First-principles data

At the GGA-PBEsol level, gallium aluminum nitride (GaAl2N3) [P3m1] ((0001) biaxial strain, ε = -1%) (remark: without LO-TO splitting) shows an ω_max(Γ) of 784 cm-1.

According to GGA-PBEsol, scandium indium tungsten oxide (ScInW2O8) [P-3m1] (under 4 GPa) (remark: without LO-TO splitting) has an ω_max(Γ) of 1023 cm-1.

In experiments on unstrained ZrS2 (1T trigonal (phase I), P-3m1), the highest zone-centre phonon is 332.7 cm⁻¹ (powder, Raman scattering). At the r2SCAN+D3(BJ) level, zirconium sulfide (ZrS2) [P63mc] (+3% strain applied along the [11-20] axis) (remark: without LO-TO splitting) shows an ω_max(Γ) of 344 cm-1.

At the r²SCAN level, the Ir-Co-Ga compound Ir2CoGa [P4/mmm] (remark: not the ground state; doubtful; without LO-TO splitting) shows an ω_max(Γ) of 249 cm-1.

At the MACE-MPA-0 (machine-learned potential) level, the Rh-Ni-Mg compound RhNi2Mg3 [P4/mmm] (remark: without LO-TO splitting) shows an ω_max(Γ) of 284 cm-1.

According to PET-OMat-S (machine-learned potential), the Ca-Mg-Ag-Y compound CaMgAgY [F-43m] (remark: without LO-TO splitting) has an ω_max(Γ) of 216 cm-1.

At the HSE level, SbTe5 [P2/m] (remark: without LO-TO splitting) shows an ω_max(Γ) of 158 cm-1.

According to PET-MAD-S 1.6 (machine-learned potential), lithium strontium antimonide (LiSrSb) [P4/nmm] (remark: without LO-TO splitting) has an ω_max(Γ) of 352 cm-1.

At the GGA-PBEsol level, the Ti-Pt-Zn-In compound TiPtZnIn [F-43m] (cell parameters taken from TiNiZnIn) (remark: without LO-TO splitting) shows an ω_max(Γ) of 232 cm-1.

According to GGA-PBEsol, ordered Ge0.625Si0.375 [Cm] ((010) biaxial strain, ε = -1%) (remark: without LO-TO splitting) has an ω_max(Γ) of 411 cm-1.

According to HSE12s, hafnium indium nitride (Hf2InN) [R-3m] (remark: without LO-TO splitting) has an ω_max(Γ) of 545 cm-1.

According to DFT-LDA, TlSiS3 [P-31m] ((0001) biaxial strain, ε = +1.5%) (remark: without LO-TO splitting) has an ω_max(Γ) of 524 cm-1.

According to r2SCAN+D3(BJ)-ATM, indium gallium aluminum oxide (InGa2AlO6) [R-3] ((0001) biaxial strain, ε = +1.5%) (remark: without LO-TO splitting) has an ω_max(Γ) of 681 cm-1.

At the HSE level, Na3ClF2 [P-3m1] (remark: without LO-TO splitting) shows an ω_max(Γ) of 322 cm-1.

According to HISS, Bi2AsN [P4/mmm] (remark: without LO-TO splitting) has an ω_max(Γ) of 121 cm-1.

At the optPBE-vdW level, LuH2Cl [R-3m] (on the lattice of LuH2Br) (remark: without LO-TO splitting) shows an ω_max(Γ) of 1264 cm-1.

At the GGA-PBEsol level, BaMgPt2In [I-4m2] (remark: without LO-TO splitting) shows an ω_max(Γ) of 240 cm-1.

Experiment gives WSSe (P3m1) a highest zone-centre phonon of 422 cm⁻¹ (film, 1 layer, 10 K, Raman). According to BEEF-vdW, WSSe [R3m] ((0001) biaxial strain, ε = +1%) (remark: without LO-TO splitting) has an ω_max(Γ) of 399 cm-1.

At the GGA-PBEsol level, InTi4N2S [P-6m2] (remark: without LO-TO splitting) shows an ω_max(Γ) of 593 cm-1.

According to MACE-MPA-0 (machine-learned potential), the Mo-Ni compound MoNi2 [Cmcm] (remark: without LO-TO splitting) has an ω_max(Γ) of 237 cm-1.

According to SG4, Mg2ScSn [P4/mmm] (+2.4% biaxial strain in the (001) plane, other dimensions held) (remark: without LO-TO splitting) has an ω_max(Γ) of 259 cm-1.

According to MACE-MPA-0 (machine-learned potential), the Ru-Co-Ni compound RuCo2Ni2 [R-3m] (remark: without LO-TO splitting) has an ω_max(Γ) of 247 cm-1.

According to BLYP, TiAsH [F-43m] (remark: without LO-TO splitting) has an ω_max(Γ) of 295 cm-1.

At the GFN1-xTB (tight binding) level, In4AlP4Bi [Imm2] (remark: without LO-TO splitting) shows an ω_max(Γ) of 343 cm-1.

According to GGA-PBEsol, the Ca-Ag-In compound CaAgIn [I4/mmm] (remark: without LO-TO splitting) has an ω_max(Γ) of 168 cm-1.

According to PET-OMAD-S (machine-learned potential), SrPb5Te6 [C2/m] (at 1.5 GPa) (remark: without LO-TO splitting) has an ω_max(Γ) of 132 cm-1.

According to GGA-PBEsol, the Mn-Ga compound Mn5Ga [Cmmm] (remark: without LO-TO splitting) has an ω_max(Γ) of 320 cm-1.

In experiments on RbBrF6 (R-3), the highest zone-centre phonon is 564 cm⁻¹ (powder, Raman spectroscopy at room temperature). At the r²SCAN level, RbBrF6 [R-3m] (remark: without LO-TO splitting) shows an ω_max(Γ) of 563 cm-1.

At the r²SCAN level, cesium rubidium calcium chloride (CsRbCaCl4) [I4mm] ((001) biaxial strain, ε = +1.2%) (remark: without LO-TO splitting) shows an ω_max(Γ) of 269 cm-1.

According to PET-MAD-S 1.6 (machine-learned potential), AgCu2I4 [P-42m] (remark: without LO-TO splitting) has an ω_max(Γ) of 160 cm-1.

According to PET-OMAD-S (machine-learned potential), CaBa2SbBr2Cl [P4/mmm] (remark: without LO-TO splitting) has an ω_max(Γ) of 155 cm-1.

At the GGA-PBEsol level, ordered Mg0.75Cd0.125Zn0.125 [I4/mmm] (remark: without LO-TO splitting) shows an ω_max(Γ) of 238 cm-1.